{"formula": "CaTiO3", "sg": "P4mm", "xc": "rev-vdW-DF2", "calculated electronic band gap [eV]": 2.05, "observed": "CaTiO3 (Pnma): band gap 3.2 eV (powder, 295 K, UV-vis absorption)"}